Computed values

| Compound | Space group | Case | Functional | Remark | Result | experiment |
|---|---|---|---|---|---|---|
| FeTi2LuN | P4/mmm | at 3 GPa | GGA-PBEsol | - | volume per atom 14.5 Å3/atom | - |
| Ti2Sr2O5 | P4/mmm | - | SevenNet-l3i5 (machine-learned potential) | - | volume per atom 13.4 Å3/atom | - |
| C14H24N2NiO15P4 | C2/c | at 0.5 GPa | DFT-LDA | - | maximum site-projected spin moment 1.520 Bohr magnetons | - |
| AlRu2Nb | P4/mmm | (100) plane strained biaxially by -0.5% | MACE-MPA-0 (machine-learned potential) | - | volume per atom 14.9 Å3/atom | unstrained AlRu2Nb (Fm-3m): volume 14.43 Å³/atom (diffraction) |
| Ga3Y5N8 | C222 | - | TASK | - | median photon energy of the optical transitions 6.774 eV | - |
| Nb2MnSe6 | C2/m | - | rVV10 | not the ground state | cell parameter a 12.82 Å; b 3.437 Å; lattice parameter c 10.55 Å; crystallographic density D_x 5.784 g/cm3; average nearest-neighbor distance 2.537 Å; lattice angle β of the conventional cell 118.1 degrees | - |
| Ca4K2RbCsAs4 | I4mm | - | HSE | - | heat of formation -0.95 eV/atom | - |
| V2SnS6 | C2/m | nonmagnetic calculation | r2SCAN+D3(BJ) | - | relative energy vs. FM start 165.7 meV per V atom | - |
| Ce2RhGe | P21/m | - | GGA-PBEsol | - | heat of formation -0.67 eV/atom | - |
| InB4PSb4 | I-4 | - | SCAN+rVV10 | - | orientationally averaged effective hole mass (harmonic average) 0.229 m0 | - |
| Al3Cd4CuBa2 | P-4m2 | - | MACE-MPA-0 (machine-learned potential) | - | volume per atom 25.9 Å3/atom | - |
| Ta6PdPt | Pm-3 | - | BEEF-vdW | - | calculated band gap E_g 0.00 eV | - |
| C3S8 | P-1 | at 3 GPa | r2SCAN+rVV10 | - | volume per atom 17.8 Å3/atom | C3S8 (P-1) at ambient pressure: volume 20.98 Å³/atom (diffraction) |
| AlGa4N2As3 | R3m | at 10 GPa | rMS-RPBEl | - | near-Fermi-level density of states (DOS, window half-width ≈ 0.2 eV) 0.063 states/eV per atom | - |
| Sr3GeO5 | P-43m | - | AM05 | doubtful | orientationally averaged effective hole mass (harmonic average) 1.446 m0 | - |
| Ni2MoCrTi4 | P4/mmm | - | PET-OMat-S (machine-learned potential) | - | frequency of the lowest Γ-point optical mode (negative values denote imaginary frequencies) 88.57 cm⁻¹ | - |